Calculated properties

## La2YAl3O9 in Cmmm, +0.8% biaxial strain in the (001) plane
GGA-PBE results
lattice parameter a: 5.398 Å
unit-cell edge length b: 16.18 Å
lattice parameter c: 3.762 Å
D_calc: 5.981 g cm⁻³
avg. NN distance rNN: 2.047 Å
minimum distance from Al to its nearest neighbors: 1.881 Å

## CoCu intermetallic in P3m1, (0001) plane strained biaxially by -1.5%
GGA-PBE results
lattice parameter a: 2.473 Å
lattice parameter c: 12.67 Å
D_calc: 9.094 g cm⁻³
avg. NN distance rNN: 2.456 Å
minimum distance from Co to its nearest neighbors: 2.423 Å
longest Co–neighbour distance in the first coordination sphere: 2.583 Å

## Cs4Ge3S3 in Fmm2
r²SCAN results
lattice parameter a: 8.944 Å
unit-cell edge length b: 10.39 Å
lattice parameter c: 15.89 Å
D_calc: 3.804 g cm⁻³
avg. NN distance rNN: 2.835 Å
minimum distance from S to its nearest neighbors: 2.212 Å

## HfMoTe4 (hafnium molybdenum telluride), atomically thin sheet
r²SCAN results
lattice parameter a: 3.715 Å
unit-cell edge length b: 6.432 Å
avg. NN distance rNN: 2.783 Å
vertical distance between the top and bottom atoms: 3.811 Å
minimum distance from Hf to its nearest neighbors: 2.837 Å
longest Hf–neighbour distance in the first coordination sphere: 2.939 Å

## TiTaMo4 intermetallic in P2/m, (001) plane strained biaxially by +1.5%
r²SCAN results
lattice parameter a: 2.849 Å
unit-cell edge length b: 4.521 Å
lattice parameter c: 7.598 Å
D_calc: 10.40 g cm⁻³
avg. NN distance rNN: 2.687 Å
minimum distance from Ti to its nearest neighbors: 2.706 Å

## HfMo3N4 (hafnium molybdenum nitride) in P2/m, (001) plane strained biaxially by -3%
GGA-PBE results
lattice parameter a: 4.852 Å
unit-cell edge length b: 2.839 Å
lattice parameter c: 5.834 Å
D_calc: 10.80 g cm⁻³
avg. NN distance rNN: 2.169 Å
minimum distance from Mo to its nearest neighbors: 2.148 Å

## In2Ga2Se3Te in R3m
PBE+D3(BJ) results
lattice parameter a: 3.970 Å
lattice parameter c: 49.24 Å
D_calc: 5.437 g cm⁻³
avg. NN distance rNN: 2.604 Å

## WMoSTe3 in Imm2, -1% biaxial strain in the (010) plane
rev-vdW-DF2 results
lattice parameter a: 3.417 Å
unit-cell edge length b: 27.85 Å
lattice parameter c: 5.916 Å
D_calc: 8.195 g cm⁻³
avg. NN distance rNN: 2.625 Å
minimum distance from W to its nearest neighbors: 2.722 Å

## Ge5Si2C3 in Cm
GGA-PBEsol results
lattice parameter a: 21.18 Å
unit-cell edge length b: 2.809 Å
lattice parameter c: 4.768 Å
D_calc: 5.441 g cm⁻³
avg. NN distance rNN: 2.034 Å
β (conventional cell): 101.5 deg

## wurtzite CdS in P63mc, -2.4% uniaxial strain along [11-20]
GGA-PBEsol results
lattice parameter a: 4.141 Å
lattice parameter c: 6.759 Å
D_calc: 4.869 g cm⁻³
avg. NN distance rNN: 2.518 Å
minimum distance from S to its nearest neighbors: 2.518 Å
longest S–neighbour distance in the first coordination sphere: 2.526 Å
experiment: unstrained CdS (hexagonal, P63mc): density = 4.82 g/cm³ (298 K); unstrained CdS (wurtzite, P63mc): a = 4.135, c = 6.749 Å (from (10-10) surface unit mesh, LEED intensity analysis)

## CuCrS2 (copper chromium sulfide) in R3m, (0001) plane strained biaxially by +3%
r²SCAN results
lattice parameter a: 3.617 Å
lattice parameter c: 18.02 Å
D_calc: 4.384 g cm⁻³
avg. NN distance rNN: 2.296 Å
minimum distance from S to its nearest neighbors: 2.191 Å
longest S–neighbour distance in the first coordination sphere: 2.539 Å
experiment: unstrained CuCrS2 (layered rhombohedral R3m): a = 3.48, c = 18.68 Å (powder XRD)

## PtS2 (platinum sulfide) in P6_3mc
PBE+D3(BJ) results
lattice parameter a: 3.552 Å
lattice parameter c: 10.16 Å
D_calc: 7.750 g cm⁻³
avg. NN distance rNN: 2.388 Å
shortest Pt nearest-neighbor distance: 2.387 Å
experiment: PtS2 (P-3m1): density = 7.85 g/cm³ (300 K)

## In2Ga2SeTe3 in Fmm2, at 4.5 GPa
GGA-PBE results
lattice parameter a: 6.539 Å
unit-cell edge length b: 11.27 Å
lattice parameter c: 11.38 Å
D_calc: 6.582 g cm⁻³
avg. NN distance rNN: 2.733 Å
minimum distance from Ga to its nearest neighbors: 2.453 Å

## Bi4S3Te3 in R3m, (001) plane strained biaxially by +3%
PBE+D3(BJ) results
lattice parameter a: 4.314 Å
lattice parameter c: 55.59 Å
D_calc: 7.312 g cm⁻³
avg. NN distance rNN: 2.979 Å
minimum distance from Te to its nearest neighbors: 3.041 Å
longest Te–neighbour distance in the first coordination sphere: 3.057 Å

## HgGeSbBi in R3m
GGA-PBE results
lattice parameter a: 4.599 Å
lattice parameter c: 23.12 Å
D_calc: 7.103 g cm⁻³
avg. NN distance rNN: 2.803 Å

## Pt2Si (platinum silicide) in P6_3/mmc, pressurized to 6 GPa
GGA-PBE results
lattice parameter a: 4.076 Å
D_calc: 15.76 g cm⁻³
avg. NN distance rNN: 2.505 Å
minimum distance from Si to its nearest neighbors: 2.353 Å
longest Si–neighbour distance in the first coordination sphere: 2.353 Å
ΔV/V: -3.295 %
experiment: Pt2Si (α, ZrH2 type, I4/mmm) at ambient pressure: density = 15.196 g/cm³ (at 34 at.% Si, X-ray density)

## RbLaTiO4 (rubidium lanthanum titanium oxide) in I4mm
GGA-PBEsol results
lattice parameter a: 3.680 Å
lattice parameter c: 16.76 Å
D_calc: 4.920 g cm⁻³
avg. NN distance rNN: 2.175 Å

## Sr2TaSnO6 in P4/mmm, at 4.5 GPa
GGA-PBE results
lattice parameter a: 4.094 Å
lattice parameter c: 8.226 Å
D_calc: 6.877 g cm⁻³
avg. NN distance rNN: 2.185 Å
ΔV/V: -3.508 %

## ScGa2AlO6 (scandium gallium aluminum oxide) in R3, under uniaxial strain of +1.2% in the [0001] direction
GGA-PBEsol results
lattice parameter a: 5.029 Å
lattice parameter c: 13.57 Å
D_calc: 5.152 g cm⁻³
avg. NN distance rNN: 1.926 Å
minimum distance from Sc to its nearest neighbors: 2.027 Å
longest Sc–neighbour distance in the first coordination sphere: 2.185 Å

## W2MoSi6 (tungsten molybdenum silicide) in C2/m, (001) plane strained biaxially by +1.5%
GGA-PBEsol results
lattice parameter a: 8.582 Å
unit-cell edge length b: 3.253 Å
lattice parameter c: 9.568 Å
D_calc: 8.517 g cm⁻³
avg. NN distance rNN: 2.612 Å
minimum distance from Mo to its nearest neighbors: 2.610 Å

## Ge3SiO8 in P2/m, +1.6% uniaxial strain along [001]
GGA-PBE results
lattice parameter a: 4.390 Å
unit-cell edge length b: 2.846 Å
lattice parameter c: 9.002 Å
D_calc: 5.522 g cm⁻³
avg. NN distance rNN: 1.856 Å
minimum distance from Ge to its nearest neighbors: 1.874 Å

## NbTi2Si6 (niobium titanium silicide) in C222, under uniaxial strain of -0.75% in the [010] direction
GGA-PBE results
lattice parameter a: 4.769 Å
unit-cell edge length b: 8.161 Å
lattice parameter c: 6.603 Å
D_calc: 4.615 g cm⁻³
avg. NN distance rNN: 2.571 Å
minimum distance from Si to its nearest neighbors: 2.543 Å

## Zn2PbSn in Pm, -2% biaxial strain in the (001) plane
GGA-PBE results
lattice parameter a: 4.073 Å
unit-cell edge length b: 4.083 Å
lattice parameter c: 5.749 Å
D_calc: 8.428 g cm⁻³
avg. NN distance rNN: 2.789 Å
minimum distance from Sn to its nearest neighbors: 2.964 Å

## CdPbO2 (cadmium lead oxide) in P4mm
rev-vdW-DF2 results
lattice parameter a: 4.263 Å
lattice parameter c: 3.924 Å
D_calc: 8.188 g cm⁻³
avg. NN distance rNN: 2.266 Å
minimum distance from Cd to its nearest neighbors: 2.219 Å
longest Cd–neighbour distance in the first coordination sphere: 2.219 Å